Simulation summary

We ran r²SCAN+rVV10 on NbPd2Se3 (space group P21/m) and found that its R at λ = 450 nm is 40 %, its R at λ = 550 nm is 41 %, its R at λ = 633 nm is 38 % and its R at λ = 650 nm is 38 %.
We ran r²SCAN+U on EuAu2Al2 (space group P4/nmm) and found that its mean Eu spin magnetic moment including the spin polarization it induces is 7.26 μ_B.
When Pd8Te2S (space group C2/m) is calculated with DFT (r2SCAN), the N(EF) with SOC is 0.47 per eV per atom.
We ran DFT (r2SCAN) on La5Ru2Bi (space group I4/mcm) and found that its unscreened intraband plasma energy is 2.12 eV, its minimum Drude plasma frequency over polarization directions is 1.84 eV, its lowest plasmon energy is 11.25 eV, its solar-weighted absorptance of an optically thick sample is 47 %, its visible light transmittance of a 10 nm film is 25 % and its spectral width of the indefinite-permittivity range is 0.00 eV.
We ran r²SCAN+rVV10 on Pd5IrSe12 (space group C2/m) and found that its average Bader charge of Pd is 0.29 e, its average Bader charge of Ir is 0.26 e and its average Bader charge of Se is -0.14 e.
We ran DFT (r2SCAN) on CaPuF6 (space group Fm-3m) and found that its magnetic polarization J is 0.27 T.
We ran r²SCAN+rVV10 on BaSrAs6 (space group Cm) (remark: metallic, and in good metals electrons carry most of the heat) and found that its Pugh ratio (K/G) is 1.68, its compressional wave velocity is 3.83 km/s, its transverse elastic wave velocity vt is 2.20 km/s, its mean sound speed is 2.45 km/s, its θD is 245 K and its amorphous limit of the lattice thermal conductivity is 0.52 W/(m·K).
We ran hybrid DFT (HSE06) on NbOIBr (space group C2) and found that its theoretical VBM–CBM gap is 1.63 eV.
When C10H10N4 (space group P21212) is calculated with hybrid DFT (HSE06), the theoretical VBM–CBM gap is 3.86 eV.
We ran DFT (r2SCAN) on Mg2ZrPt5 (space group I4/mmm) (remark: metallic, and in good metals electrons carry most of the heat) and found that its Pugh ratio (K/G) is 2.14, its compressional wave velocity is 4.46 km/s, its transverse elastic wave velocity vt is 2.40 km/s, its mean sound speed is 2.68 km/s, its θD is 317 K and its amorphous limit of the lattice thermal conductivity is 0.82 W/(m·K).
We ran r²SCAN+rVV10 on Ge2BrCl3 (space group C2/m) and found that its atomic volume is 28.4 Å³/atom.
We ran DFT (r2SCAN) on Y5Pd2Ga (space group I4/mcm) and found that its Y 4d PDOS at EF (states/eV/Y atom) is 1.14, its Pd 4d PDOS at EF (states/eV/Pd atom) is 0.14, its Ga 4s PDOS at EF (states/eV/Ga atom) is 0.023 and its Ga 4p PDOS at EF (states/eV/Ga atom) is 0.65.
When Na2AgSrF8 (space group P-1) is calculated with r²SCAN shifted to the HSE06 gap, the refractive index n (λ → ∞) is 1.87, the high-frequency dielectric constant ε∞ is 3.51, the refractive index at a wavelength of 589 nm is 2.40, the Δn (long-wavelength limit) is 0.309, the Δn(589 nm) is 0.928 and the photon energy at which the direct absorption coefficient reaches 1 μm⁻¹ is 2.06 eV.
We ran DFT (r2SCAN) on MnZn2 (space group I41/amd) and found that its net magnetic moment μ is 0.00 μB per atom.
We ran DFT (r2SCAN) on Pt4Cu3 (space group R3) and found that its R at λ = 450 nm is 63 %, its R at λ = 550 nm is 68 %, its R at λ = 633 nm is 71 % and its R at λ = 650 nm is 71 %.
When Ce4Tm11S22 (space group C2/m) is calculated with DFT (r2SCAN), the nearest-neighbour bond length d(Tm–S) is 2.62 Å and the nearest-neighbour bond length d(Ce–S) is 2.90 Å.
When YMgAgCd (space group F-43m) is calculated with DFT (r2SCAN), the real part of the dielectric function at 633 nm is -3.2 and the imaginary dielectric function ε2(633 nm) is 6.6.
We ran hybrid DFT (HSE06) on BaCuF4 (space group I4/mcm) and found that its theoretical VBM–CBM gap is 5.43 eV.
When Mn5GaSe8 (space group F-43m) is calculated with DFT (r2SCAN), the shear modulus is 18.3 GPa, the Young's modulus is 50.2 GPa, the Poisson's ratio is 0.37, the ρ is 5.23 g cm⁻³, the bulk modulus of elasticity is 63.7 GPa and the A^U is 2.4.
When Ba2CrO4 (space group P21/m) is calculated with r²SCAN+U, the atomic volume is 17.2 Å³/atom. Experiment gives Ba2CrO4 (Pna21) a volume of 16.76 Å³/atom (diffraction).
We ran r²SCAN+rVV10 on SCl2 (space group P212121) and found that its average Bader charge of S is 0.45 e and its average Bader charge of Cl is -0.22 e.
When C3H14FGe2InN2O7 (space group P-1) is calculated with r²SCAN+rVV10, the hull distance is 70 meV/atom, the atomisation energy per atom is 4.16 eV atom⁻¹ and the ρ is 2.83 g cm⁻³.
When SrLaAuSe3 (space group Cmcm) is calculated with r²SCAN+rVV10, the electron density-of-states effective mass is 0.24 m_e, the effective density of states for electrons at T = 300 K is 2.9e+18 per cm³, the gap to the next-higher conduction band is 0.33 eV, the hole eff. mass is 0.94 m_e, the density-of-states mass md* for holes is 1.1 m_e and the effective DOS Nv (T = 300 K) is 3e+19 per cm³.
We ran DFT (r2SCAN) on Mg4NiGa (space group I4/mcm) and found that its nearest-neighbour bond length d(Mg–Ni) is 2.68 Å and its nearest-neighbour bond length d(Ni–Ga) is 2.70 Å.